Computed values

According to r2SCAN+U, the sodium manganese fluoride NaMn₂F₅ in Cmcm, No. 63 has a ρ_calc of 3.19 g cm⁻³ and a formation energy with respect to competing phases of 34 meV atom⁻¹.
According to HSE06, Ba₉Hf₇O₂₁(OH)₄ in P1, No. 1 has a calculated Eg of 5.1 eV.
According to HSE06, the rubidium arsenide Rb₃As₇ in P2₁/m, No. 11 has a calculated smallest direct band-gap energy Eg,dir of 2.05 eV.
At the r2SCAN+rVV10 level, the titanium beryllium carbide TiBe₂C₂ in P3̄m1, No. 164 shows a calculated Eg of 0.0 eV.
According to r2SCAN, Fe2P-type Mn2P in P-62m (remark: the magnetic order is undecided) has a total magnetic moment per atom of 1.4 μ_B/atom.
According to r2SCAN+U, the calcium cobalt oxide CaCo₄O₅ in I4̄, No. 82 has a volume of 13 Å3/atom.
According to PBE, the vanadium iron boride VFe₂B in Fm3̄m, No. 225 has a B0 of 282 GPa.
According to PBE, double perovskite Ba₂LuBiO₆ has a heat of formation of -2.4 eV atom⁻¹.
According to PBE, the cobalt boride Co₂B in I4/mcm, No. 140 has a total magnetic moment per atom of 0.7 μ_B/atom. As measured, it has a net moment of 0.54 μB/atom (at a low temperature, by magnetometry, on a single crystal).
At the r2SCAN+U level, the calcium lanthanum iron oxide Ca₂LaFe₃O₈ in Pmc2₁, No. 26 shows a volume of 12 Å3/atom.
At the r2SCAN+U fit to orders, Monte Carlo level, VOF in Pnma, No. 62 shows a Curie point from a fit to magnetic orderings of 256 K.
According to r2SCAN+U, Na₄FeO₂F₃ in P2₁/m, No. 11 has a volume of 11 Å3/atom.
According to r2SCAN, the nickel iron fluoride NiFeF₇ in P1̄, No. 2 has a volume of 12 Å3/atom.
According to PBE, the potassium beryllium fluoride KBeF₃ in P2₁2₁2₁, No. 19 has a ρ_calc of 2.22 g cm⁻³, a formation energy with respect to competing phases of -12 meV atom⁻¹ and a cohesive energy of 4.76 eV atom⁻¹.
According to r2SCAN+rVV10, NiMn2Cr2Se6 in P-3m1 has a calculated Eg of 0.0 eV.
According to r2SCAN+rVV10, the potassium lithium nickel selenide KLiNiSe₂ in I4̄m2, No. 119 has a total magnetic moment per atom of 0.0 μ_B/atom.
At the r2SCAN level, the strontium rhodium tantalum oxide Sr₂RhTaO₆ in I4/m, No. 87 shows a heat of formation of -2.7 eV atom⁻¹.
At the r2SCAN+U level, CuMn2F6 in P21/c shows a B0 of 92 GPa.
According to r2SCAN, the manganese nickel nitride Mn₃NiN in P4/mmm, No. 123 has a volume of 12 Å3/atom. In experiments on Mn3NiN (Pm-3m), the volume is 11.74 Å³/atom (diffraction).
At the r2SCAN+rVV10 level, La2Cr2O5N in P1 shows a total magnetic moment per atom of 0.2 μ_B/atom.
At the r2SCAN level, the barium tantalum molybdenum oxide Ba₂TaMoO₆ in P6̄m2, No. 187 shows a heat of formation of -2.9 eV atom⁻¹.
According to HSE06, the protactinium fluoride PaF₅ in P4/nbm, No. 125 has a calculated smallest direct band-gap energy Eg,dir of 5.46 eV.
At the r2SCAN level, MgVN2 in R-3m shows a volume of 9 Å3/atom.
At the HSE06 level, the hafnium oxide HfO₂ in P4̄3m, No. 215 shows a calculated smallest direct band-gap energy Eg,dir of 6.11 eV, a ρ_calc of 10.66 g cm⁻³ and a formation energy with respect to competing phases of 59 meV atom⁻¹. When HfO2 (phase not stated) is measured, the smallest direct gap is 5.9 eV and the density is 10.01 g/cm³.
At the r2SCAN+rVV10 level, KCuS in P63/mmc shows a total magnetic moment per atom of 0.0 μ_B/atom.
According to r2SCAN with independent particles and HSE06's gap, at 589 nm, Hf(AsO₄)Cl in P4/nmm, No. 129 (gap: HSE06, wavelength: 589, thickness: 500) has an index of refraction at λ = 589 nm (if hν is below the direct bandgap) of 1.80 and a birefringence Δn at 589 nm for a photon energy below the direct gap of 0.043.
At the PBE level, Mn2As2O7 in C2 shows a total magnetic moment per atom of 0.0 μ_B/atom.
According to PBEsol+DMFT at 600 K, paramagnetic, CrAsO₄ in I4₁md, No. 109 (double counting: following, kelvin: 600) has a maximum persistent local moment μ_loc (one Cartesian component, paramagnetic DMFT) of 2.9 μB and a largest unscreened (instantaneous) local moment along one axis within DMFT of 3.07 μB.
According to r2SCAN, TlSr2TaO6 in P21/c has a heat of formation of -2.7 eV atom⁻¹.
At the optB86b-vdW level, Cd(NH₃)I₂ in R3m, No. 160 shows a calculated electronic band gap of an unsupported layer of 1.39 eV.
According to PBE, the calcium hafnium oxide Ca₂Hf₅O₁₂ in P1, No. 1 has a volume of 13 Å3/atom.
At the r2SCAN level, intermetallic Ti₃Rh in Pm3̄n, No. 223 (remark: the magnetic order is undecided) shows a total magnetic moment per atom of 0.1 μ_B/atom.